Simulation summary

Crystal, Space group, System, Theory, Remark, Result, observed
LaAg3Ga, Cm, -, PBEsol, -, cell parameter a 7.679 Å; b-axis lattice constant 6.512 Å; unit-cell parameter c 5.037 Å; mass density 8.590 g cm⁻³; mean nearest-neighbour distance 2.683 Å; angle between the a and c axes of the conventional cell 125.2 degrees, -
Pd3Ag2Sn, P2/m, -, r2SCAN, -, cell parameter a 4.285 Å; b-axis lattice constant 3.712 Å; unit-cell parameter c 6.592 Å; mass density 10.95 g cm⁻³; mean nearest-neighbour distance 2.761 Å; Ag–neighbour distance averaged over the 12 closest atoms 2.873 Å, -
Mg2RuGa3, R-3m, -1% biaxial strain in the (0001) plane, r2SCAN, -, cell parameter a 5.183 Å; unit-cell parameter c 12.49 Å; mass density 6.151 g cm⁻³; mean nearest-neighbour distance 2.688 Å; smallest first-neighbour distance of gallium 2.564 Å; maximum first-shell Ga–neighbour separation r_max 3.066 Å, -
hexagonal MoN2 (molybdenum dinitride), P63/mmc, under 5 GPa, r2SCAN, -, cell parameter a 2.898 Å; unit-cell parameter c 7.706 Å; mass density 7.345 g cm⁻³; mean nearest-neighbour distance 1.611 Å; smallest first-neighbour distance of molybdenum 2.082 Å; maximum first-shell Mo–neighbour separation r_max 2.082 Å, -
ScInN2, P4/nmm, +1.5% biaxial strain in the (001) plane, r2SCAN, -, cell parameter a 3.294 Å; unit-cell parameter c 9.071 Å; mass density 6.335 g cm⁻³; mean nearest-neighbour distance 2.236 Å; smallest first-neighbour distance of nitrogen 2.185 Å; maximum first-shell N–neighbour separation r_max 2.330 Å, -
InBiO2, P63/mmc, -, r2SCAN, -, cell parameter a 3.352 Å; unit-cell parameter c 13.81 Å; mass density 8.789 g cm⁻³; mean nearest-neighbour distance 2.255 Å; smallest first-neighbour distance of indium 2.214 Å; maximum first-shell In–neighbour separation r_max 2.214 Å, -
cubic Mg-Au-In compound MgAuIn, F-43m, -, r2SCAN, -, cell parameter a 6.454 Å; mass density 8.306 g cm⁻³; mean nearest-neighbour distance 2.794 Å, -
tetragonal ordered PbS0.5Se0.5, I41/amd, under 2 GPa, r2SCAN, -, cell parameter a 6.014 Å; unit-cell parameter c 12.01 Å; mass density 8.036 g cm⁻³; mean nearest-neighbour distance 2.951 Å, -
orthorhombic niobium vanadium silicide NbV2Si6, C222, -, r2SCAN, -, cell parameter a 4.657 Å; b-axis lattice constant 7.990 Å; unit-cell parameter c 6.408 Å; mass density 5.060 g cm⁻³; mean nearest-neighbour distance 2.490 Å, -
Hg2AsI2, P-1, at 6 GPa, r2SCAN+D3(BJ), -, cell parameter a 6.552 Å; b-axis lattice constant 7.019 Å; unit-cell parameter c 7.204 Å; mass density 8.709 g cm⁻³; mean nearest-neighbour distance 2.580 Å; smallest first-neighbour distance of iodine 2.732 Å, -
RuIr5, Cmmm, +1% biaxial strain in the (001) plane, r2SCAN, -, cell parameter a 3.871 Å; b-axis lattice constant 11.62 Å; unit-cell parameter c 3.803 Å; mass density 20.63 g cm⁻³; mean nearest-neighbour distance 2.701 Å; smallest first-neighbour distance of ruthenium 2.708 Å, -
trigonal tantalum niobium vanadium nitride Ta3NbVN5, P3m1, -, r2SCAN, -, cell parameter a 2.910 Å; unit-cell parameter c 14.16 Å; mass density 12.10 g cm⁻³; mean nearest-neighbour distance 2.187 Å, -
orthorhombic PtGe2 (platinum digermanide), Pnnm, (001)-plane biaxial strain: +1%, r2SCAN, -, cell parameter a 5.822 Å; b-axis lattice constant 6.294 Å; unit-cell parameter c 2.921 Å; mass density 10.56 g cm⁻³; mean nearest-neighbour distance 2.521 Å; smallest first-neighbour distance of germanium 2.515 Å, "PtGe2 (Pnnm): a = 5.779, b = 6.197, c = 2.914 Å (diffraction, on the paper's own axes)"
monoclinic Sn3S2Se4, Cm, -, r2SCAN+D3(BJ), -, cell parameter a 13.92 Å; b-axis lattice constant 3.772 Å; unit-cell parameter c 8.971 Å; mass density 5.383 g cm⁻³; mean nearest-neighbour distance 2.639 Å; angle between the a and c axes of the conventional cell 105.4 degrees, -
tetragonal Ti-Nb-Ni compound TiNbNi, I4mm, -, r2SCAN, -, cell parameter a 2.933 Å; unit-cell parameter c 10.53 Å; mass density 7.312 g cm⁻³; mean nearest-neighbour distance 2.589 Å, -
cubic Sc-Zn-In compound Sc2ZnIn, Fm-3m, -, r2SCAN, -, cell parameter a 6.894 Å; mass density 5.475 g cm⁻³; mean nearest-neighbour distance 2.985 Å, -
monoclinic yttrium chromium nitride Y2CrN, C2/m, -, PBEsol, -, cell parameter a 5.873 Å; b-axis lattice constant 3.390 Å; unit-cell parameter c 7.776 Å; mass density 5.404 g cm⁻³; mean nearest-neighbour distance 2.566 Å; Cr–neighbour distance averaged over the 12 closest atoms 3.239 Å, -
Na2PtSe2, Cmc21, -1.2% uniaxial strain along [010], HSE06, -, cell parameter a 3.708 Å; b-axis lattice constant 10.68 Å; unit-cell parameter c 11.46 Å; mass density 5.840 g cm⁻³; mean nearest-neighbour distance 2.668 Å; smallest first-neighbour distance of platinum 2.471 Å, -
Al2PSb, R3m, at 2 GPa, r2SCAN, -, cell parameter a 4.078 Å; unit-cell parameter c 40.17 Å; mass density 3.560 g cm⁻³; mean nearest-neighbour distance 2.447 Å; smallest first-neighbour distance of phosphorus 2.351 Å; maximum first-shell P–neighbour separation r_max 2.450 Å, -
rhombohedral ordered AlP0.5As0.5, R3m, (0001)-plane biaxial strain: +1.5%, r2SCAN, -, cell parameter a 4.000 Å; unit-cell parameter c 19.17 Å; mass density 2.998 g cm⁻³; mean nearest-neighbour distance 2.405 Å; smallest first-neighbour distance of phosphorus 2.373 Å; maximum first-shell P–neighbour separation r_max 2.422 Å, -
rhombohedral Si5C3, R3m, -, r2SCAN, -, cell parameter a 3.167 Å; unit-cell parameter c 34.26 Å; mass density 2.954 g cm⁻³; mean nearest-neighbour distance 1.887 Å; smallest first-neighbour distance of carbon 1.635 Å; maximum first-shell C–neighbour separation r_max 1.927 Å, -
hexagonal Mg-Ga compound Mg7Ga, P-6m2, -, r2SCAN, "doubtful: the k-mesh, or the interpolation on it, may be too coarse", cell parameter a 6.293 Å; unit-cell parameter c 4.998 Å, -
orthorhombic ordered In0.25Ga0.5Al0.25Sb, Amm2, -, r2SCAN, -, cell parameter a 4.420 Å; b-axis lattice constant 8.835 Å; unit-cell parameter c 12.51 Å; mass density 5.222 g cm⁻³; mean nearest-neighbour distance 2.682 Å; Sb–neighbour distance averaged over the 4 closest atoms 2.708 Å, -
trigonal Sn3SeS5, P3m1, (0001)-plane biaxial strain: +0.75%, r2SCAN+D3(BJ), -, cell parameter a 3.715 Å; unit-cell parameter c 17.89 Å; mass density 4.626 g cm⁻³; mean nearest-neighbour distance 2.596 Å; smallest first-neighbour distance of selenium 2.677 Å; maximum first-shell Se–neighbour separation r_max 2.677 Å, -